Ti4CoSn [P4/mcc]
functional: SCAN+rVV10
density of states within about 0.4 eV of the Fermi energy: 1.220 states/eV per atom

Pt9CuSn2 [P4/mmm]
functional: DFT-PBEsol
density of states within about 0.4 eV of the Fermi energy: 0.749 states/eV per atom

Sc4Ir3Ag [R-3m], neutral Ir-on-Ag antisite, 32-atom cell
functional: DFT-r2SCAN
average outward displacement of the defect's nearest neighbors: -0.041 Å
max. displacement of host atoms: 0.046 Å

Mg2TiRh4In [P4/mmm], Ga atom occupying an In lattice site (Ga_In), on 1 of 4 sublattice sites
functional: DFT-PBEsol
density of states within about 0.4 eV of the Fermi energy: 0.276 states/eV per atom

SrRuIrGa2 [I-4m2], neutral Ir-on-Ga antisite (Ir_Ga), simulation box of 25 atoms
functional: HISS
density of states within about 0.4 eV of the Fermi energy: 0.398 states/eV per atom

BaMg2Ge2(100) surface [I4/mmm], 6.9 Å thin film
functional: DFT-HSE06
density of states within about 0.2 eV of the Fermi energy: 0.417 states/eV per atom

FeW7B4 [Amm2], well-separated dopants
functional: r2SCAN+rVV10
density of states within about 0.4 eV of the Fermi energy: 0.487 states/eV per atom
spin polarization near the Fermi level: -4.41 %
total spin moment per cell: 4.936 Bohr magnetons
maximum spin magnetic moment on a single atom: 2.493 Bohr magnetons

Hg3Zn3Se2Te4 [Pmm2], neutral Zn-on-Hg antisite (Zn_Hg) (site 2 of 3), simulation box of 24 atoms
functional: DFT-r2SCAN
average outward displacement of the defect's nearest neighbors: -0.176 Å
max. displacement of host atoms: 0.198 Å

MgScRhPd [F-43m]
functional: BLYP
remark: doubtful: it includes the strain energy of another functional's geometry
ΔH_f: -0.91 eV/atom

HfSe2 [R-3m], freestanding sheet, 4 monolayers
functional: HSE12
calculated E_g^dir: 2.506 eV
experiment: bulk HfSe2 (1T, P-3m1): smallest direct gap 2.02 eV (reflectivity)

Pb4SnSSe4(11-20) surface [R3m], 6.4 Å thin film
functional: rev-vdW-DF2
IP: 4.73 eV

PdAuAg4(100) surface [C2/m], 17.0 Å thin film
functional: v2-sregTM
density of states within about 0.2 eV of the Fermi energy: 0.276 states/eV per atom

Sr2ZnPBi [Cmc21], Te atom occupying a P lattice site (Te_P), 16.7% Te-doped
functional: DFT-PBEsol
calculated HOMO-LUMO gap: 0.000 eV

HfTiNiSi2 [I-4m2]
functional: optB86b-vdW
remark: doubtful: it includes the strain energy of another functional's geometry
ΔH_f: -0.53 eV/atom

BeCuAgCl4 [I-4]
functional: GFN1-xTB (tight binding)
transverse elastic wave velocity in the polycrystal: 1.429 km/s
θ_D^el: 167.2 K

Y2Sc6O [Fm-3m], Ti atom occupying an Y lattice site (Ti_Y), on 1 of 8 sublattice sites
functional: MS-PBEl
density of states within about 0.4 eV of the Fermi energy: 1.454 states/eV per atom

K2CN2(100) surface [C2/m], 8.1 Å thin film
functional: DFT-HSE06
mean nearest-neighbour (NN) spacing: 1.850 Å
extent of the slab's atomic coordinates along the surface normal: 7.472 Å
min. internuclear distance: 1.229 Å

TiPtAl [P63/mmc], Cd atom occupying an Al lattice site (Cd_Al), on 1 of 12 sublattice sites
functional: DFT-HSE06
density of states within about 0.4 eV of the Fermi energy: 0.466 states/eV per atom

BaLaAgS3(010) surface [P21/m], 6.4 Å thin film
functional: vdW-DF2
IP: 4.66 eV

Ti2Ag [I4/mmm], Bi atom occupying an Ag lattice site (Bi_Ag), on 1 of 9 sublattice sites
functional: WC
density of states within about 0.4 eV of the Fermi energy: 0.913 states/eV per atom

KCr5Se8 [C2/m], neutral Se interstitial, 28-atom cell
functional: DFT-r2SCAN
total spin moment per cell: 30 Bohr magnetons
maximum spin magnetic moment on a single atom: 3.125 Bohr magnetons

AgCu2GaS4 [I-42m], Cl atom occupying a S lattice site (Cl_S), on 1 of 16 sublattice sites
functional: DFT-r2SCAN
substitutional energy: -0.83 eV

Ag2Zn2AlGaSe6 [P1]
functional: DFT-r2SCAN
ΔH_f: -0.69 eV/atom

Ca5Au2 [C2/c], (001) surface, 3.8 Å film
functional: DFT-r2SCAN
surface energy: 0.63 J m-2